CdHg3Se4 (No. 215) | DFT-LDA | volume per atom 28.0 Å3/atom
fcc Cu, biaxially strained by +0.75% in the (001) plane | GFN1-xTB (tight binding) | volume per atom 14.0 Å3/atom [observed: unstrained Cu (Fm-3m): volume 11.81 Å³/atom (diffraction)]
β-Sn (I41/amd) | PW91 | volume per atom 28.3 Å3/atom [observed: volume 27.06 Å³/atom (298 K, diffraction)]
GeSi3 (No. 115) | Tersoff (force field) | volume per atom 20.6 Å3/atom
SrMoSe4 (No. 88) | PET-OMAD-S (machine-learned potential) | volume per atom 28.2 Å3/atom
cubic ZnSe, biaxially strained by -1.5% in the (001) plane | GGA-PBE | volume per atom 23.2 Å3/atom [observed: unstrained ZnSe (F-43m): volume 22.76 Å³/atom (diffraction)]
AlBN2 (R3m) | MS2 | volume per atom 8.1 Å3/atom
Ta (Im-3m), -1.5% biaxial strain in the (001) plane | optB88-vdW | volume per atom 18.0 Å3/atom [observed: unstrained Ta (Im-3m): volume 18.01 Å³/atom (diffraction)]